When Tl2Ga2Se3Te (R3m) is calculated with SCAN+rVV10, the volume is 29 Å³/atom.
When In<sub>2</sub>B<sub>2</sub>NSb<sub>3</sub> (P3m1, no. 156) is calculated with HSE06, the volume is 21 Å³/atom.
When PtAu<sub>5</sub> (Cmmm, no. 65) is calculated with r2SCAN, the volume is 17 Å³/atom.
When Rb2ScInI4Br2 (P-1) is calculated with PBEsol, the volume is 40 Å³/atom.
We ran MACE-MPA-0 (machine-learned potential) on chalcopyrite CuAlSe2 (I-42d) and found that its volume is 22 Å³/atom. In experiments on it, the volume is 21.54 Å³/atom (diffraction).
We ran HSE06 on ZrNi<sub>3</sub> (Fmmm, no. 69) and found that its volume is 13 Å³/atom. In the lab, ZrNi3 (P63/mmc) shows a volume of 13.13 Å³/atom (diffraction).
When As3P (P-1) is calculated with PET-OMAD-S+D3(BJ) (machine-learned potential), the volume is 19 Å³/atom.
We ran r2SCAN on trigonal LiNbO<sub>3</sub> (+1% (0001) biaxial strain) and found that its volume is 11 Å³/atom. In the lab, unstrained LiNbO3 (R3c) shows a volume of 10.62 Å³/atom (diffraction).
We ran PBEsol on Ca<sub>2</sub>NF (Fd-3m, no. 227) and found that its volume is 15 Å³/atom.
We ran LDA on Mo<sub>2</sub>CSi (Pmm2, no. 25) and found that its volume is 12 Å³/atom.
When WNbCSn (P-6m2, no. 187) is calculated with HSE06, the volume is 15 Å³/atom.
When Pb2GeSiO8 (C2/m) is calculated with BEEF-vdW, the volume is 12 Å³/atom.
We ran r2SCAN+rVV10+SOC on Rh<sub>4</sub>Sn<sub>3</sub>Pb<sub>5</sub> (P-43m, no. 215) and found that its volume is 23 Å³/atom.
When CuAsSe (Pnma) is calculated with PBEsol, the volume is 21 Å³/atom. In experiments on CuAsSe (Pbcn), the volume is 21.29 Å³/atom (diffraction).
We ran r2SCAN+rVV10+SOC on BaPt<sub>2</sub>Ni (R-3m, no. 166) and found that its volume is 23 Å³/atom.
We ran r2SCAN on LaAsO<sub>4</sub> (I4<sub>1</sub>/amd, no. 141) and found that its volume is 15 Å³/atom.
When MgZn2O3 (P3m1) (+1% biaxial strain in the (0001) plane) is calculated with BEEF-vdW, the volume is 13 Å³/atom.
We ran HSE06+D3 on FeO<sub>4</sub> (I-42m, no. 121) (at 6 GPa) and found that its volume is 11 Å³/atom.
When CsKH<sub>2</sub>O<sub>2</sub> (P1, no. 1) is calculated with LDA, the volume is 14 Å³/atom.
We ran r2SCAN+SOC on antiperovskite La<sub>3</sub>InO (at 1 GPa) and found that its volume is 26 Å³/atom.
We ran r2SCAN+D4 on delafossite AgAlO<sub>2</sub> (R-3m, no. 166) and found that its volume is 11 Å³/atom. In the lab, AgAlO2 (P63/mmc) shows a volume of 11.09 Å³/atom (diffraction).
We ran HISS on Ag<sub>2</sub>In<sub>2</sub>SSe<sub>3</sub> (C2, no. 5) and found that its volume is 27 Å³/atom.
When Ca<sub>2</sub>N<sub>2</sub>H (C2/c, no. 15) is calculated with PBEsol, the volume is 14 Å³/atom.
When Mg<sub>2</sub>Zn<sub>3</sub>Te<sub>5</sub> (I-4m2, no. 119) (uniaxial strain ε = +1.5% along [110]) is calculated with r2SCAN, the volume is 31 Å³/atom.
We ran r2SCAN+SOC on NbVW (Imma, no. 74) and found that its volume is 16 Å³/atom.
When In5NP4 (R3m) (+3% uniaxial strain along [0001]) is calculated with GFN1-xTB (tight binding), the volume is 25 Å³/atom.
We ran r2SCAN on GaAlSb<sub>2</sub> (P2<sub>1</sub>/m, no. 11) and found that its volume is 30 Å³/atom.
We ran HSE06 on V2Mn (I4/mmm) and found that its volume is 12 Å³/atom.
We ran r2SCAN+SOC on NaAuZn<sub>2</sub>Sn (I4mm, no. 107) and found that its volume is 21 Å³/atom.
We ran rSCAN on BC8 Si (at 6 GPa) and found that its volume is 17 Å³/atom. Experiment gives Si (Ia-3) at ambient pressure a volume of 18.26 Å³/atom (diffraction).
We ran SevenNet-l3i5 (machine-learned potential) on Rh<sub>5</sub>Pt (P4/mmm, no. 123) and found that its volume is 14 Å³/atom.
We ran PBEsol on ScGe<sub>2</sub> (Cmcm, no. 63) (+2% (001) biaxial strain) and found that its volume is 18 Å³/atom.